DFT results

| Formula | Space group | System | Functional | Remark | Result | measured |
|---|---|---|---|---|---|---|
| (100)-oriented ordered Si0.5Ge0.5 surface | No. 51 | 9.9-Å-thick slab passivated with hydrogen | DFT-r2SCAN | - | electron affinity 3.36 eV | - |
| ordered Ta0.8Nb0.2N | No. 187 | neutral vacancy on the N sublattice (site 3 of 3), 40-atom host supercell, chemical potentials taken from the elemental phases | PET-OMAD-S (machine-learned potential) | - | defect formation energy 4.21 eV | - |
| InGa2Sb3 | No. 156 | Te substituting for Sb (next to 3 Ga and 1 In), 1 out of 12 | PBE+D3(BJ) | - | calculated gap between filled and empty levels 0.000 eV | - |
| D022 NbAl3 | I4/mmm | (100) surface, 7.6 Å film | DFT-PBEsol | - | density of states within about 0.2 eV of the Fermi level 0.605 states/eV per atom | - |
| ordered V2Mo0.5W0.5O8 | No. 5 | - | DFT-PBEsol | doubtful: it relaxed to a cell whose proportions differ from the given one's by over 8% | volume 12.8 Å³/atom | - |
| HfZr2Se6 | No. 164 | Sc substituting for Zr, 1 out of 8 | DFT-PBEsol | doubtful: it includes the strain energy of another functional's geometry | substitution energy 0.01 eV | - |
| ZrSeS2 | No. 6 | nanosheet, 1 layer thick | HSE06@PBE | doubtful | electron affinity 4.30 eV | - |
| HfSnS2Se2 | No. 6 | nanosheet, 2 layers thick | PBE+D3(BJ) | - | calculated band gap 0.00 eV | - |
| RhCu | P-6m2 | (11-20) surface, 5.3 Å film | DFT-PBE | - | mean distance to the nearest neighbour 2.550 Å; distance between the film's outermost nuclei 3.882 Å; shortest distance between two atoms 2.516 Å | - |
| LiMg3Ag4 | No. 229 | neutral vacancy on the Ag sublattice, 32-atom host supercell, chemical potentials taken from the elemental phases | PET-MAD-S 1.6 (machine-learned potential) | - | defect formation energy 0.66 eV | - |
| K2WBr5Cl | No. 107 | - | DFT-r2SCAN | doubtful | density of states within about 0.4 eV of the Fermi level 0.745 states/eV per atom | - |
| α-PbF2 | Pnma | - | PET-MAD-S 1.6 (machine-learned potential) | - | volume 16.1 Å³/atom | volume 16.01 Å³/atom (diffraction) |
| WMoTe4 | Cm | sheet, 3 layers | PBE+D3(BJ) | - | cleavage energy 0.60 J/m2 | - |
| (100)-oriented TaVN2 surface | No. 44 | thickness t = 4.3 Å | DFT-r2SCAN | - | work function 4.05 eV | - |
| (001)-oriented MnFe2Co2 surface | No. 12 | thickness t = 13.3 Å | DFT-PBEsol | - | work function 4.43 eV | - |
| LaSi2NbO8 | I-4m2 | (100) surface, 10.3 Å film | DFT-PBE | - | ionization energy 7.02 eV | - |